r2SCAN+rVV10 predicts that Cs2AgAuF6 in I4/mmm, #139 has a V/N of 18.5 Å³ per atom.
r2SCAN predicts that MgCoNiGa in P4/nmm, #129 has a V/N of 12.3 Å³ per atom.
Experiment gives Sc2Pt (Pnma) a volume of 20.24 Å³/atom (diffraction). r2SCAN gives Sc2Pt in Pnma, #62 a V/N of 20.4 Å³ per atom.
r2SCAN+U gives double perovskite Ca2CrOsO6 a V/N of 11.2 Å³ per atom.
r2SCAN gives HfTaWB6 in P-6m2, #187 a V/N of 9.2 Å³ per atom.
r2SCAN gives Mg2MnGe2 in Cmcm, #63 a V/N of 18.4 Å³ per atom.
r2SCAN+U gives MnFeO2 in Fdd2 a V/N of 12.7 Å³ per atom.
r2SCAN gives AgFeOF2 in Imma a V/N of 11.8 Å³ per atom.
r2SCAN predicts that CaPd2P2 in I4/mmm, #139 has a V/N of 16.7 Å³ per atom.
r2SCAN gives SrRh3Pb2 in P6/mmm, #191 a V/N of 21.5 Å³ per atom.
r2SCAN predicts that CaLa2MnO in P4/mmm, #123 has a V/N of 24.9 Å³ per atom.
rev-vdW-DF2 predicts that Tl2PtAs2S6 in P-3, #147 has a V/N of 23.9 Å³ per atom.
PBE gives pyrite-type CdS2 in Pa-3, #205 a V/N of 21.9 Å³ per atom.
r2SCAN predicts that NaTaN2 in R-3m, #166 has a V/N of 11.9 Å³ per atom.
r2SCAN predicts that Ho2S3 (holmium(III) sulfide) in R-3, #148 has a V/N of 25.9 Å³ per atom.
Experiment gives ZrVF6 (Fm-3m) a volume of 16.74 Å³/atom (diffraction). r2SCAN+U predicts that ZrVF6 in P63/mmc, #194 has a V/N of 17.0 Å³ per atom.
r2SCAN gives Mg3Hf2Nb2S8 in Cm, #8 a V/N of 17.6 Å³ per atom.
r2SCAN gives LaGdAu in Amm2, #38 a V/N of 29.3 Å³ per atom.
r2SCAN predicts that LiCeCo in Pnma, #62 has a V/N of 18.2 Å³ per atom.
r2SCAN+U gives Na4FeOF4 in P21/m, #11 a V/N of 11.9 Å³ per atom.
r2SCAN+rVV10 predicts that SBr4 (sulfur tetrabromide) in P213, #198 has a V/N of 32.6 Å³ per atom.
Measurements on NaOH (P21/m) find a volume of 10.98 Å³/atom (diffraction). r2SCAN+D3 gives NaOH (sodium hydroxide) in Ama2, #40 a V/N of 9.2 Å³ per atom.
LDA gives La5Sb3As in P63/mcm, #193 a V/N of 28.7 Å³ per atom.
In the lab, SrHgO2 (P3221) shows a volume of 20.14 Å³/atom (diffraction). r2SCAN+rVV10 predicts that SrHgO2 in P63/mmc has a V/N of 19.9 Å³ per atom.
As measured, Ca3(PO4)2 (R-3m) has a volume of 11.42 Å³/atom (diffraction). r2SCAN predicts that Ca3(PO4)2 (tricalcium phosphate) in R-3m, #166 has a V/N of 11.4 Å³ per atom.
PBE predicts that Gd4Ni3 in I-43d, #220 has a V/N of 22.5 Å³ per atom.
r2SCAN+rVV10 gives Cs2P4Se11 in C2, #5 a V/N of 30.1 Å³ per atom.
r2SCAN predicts that CaBeO2 in P3121, #152 has a V/N of 10.5 Å³ per atom.
r2SCAN+U+rVV10 predicts that RbMnO2 in P21/m, #11 has a V/N of 15.4 Å³ per atom.
As measured, BaMnPF (P4/nmm) has a volume of 20.75 Å³/atom (293 K, diffraction). r2SCAN predicts that BaMnPF in P4/nmm, #129 has a V/N of 20.7 Å³ per atom.
r2SCAN predicts that MgRhCuIn in F-43m has a V/N of 15.7 Å³ per atom.
PBE predicts that GdPd6Pt in Fm-3m, #225 has a V/N of 16.4 Å³ per atom.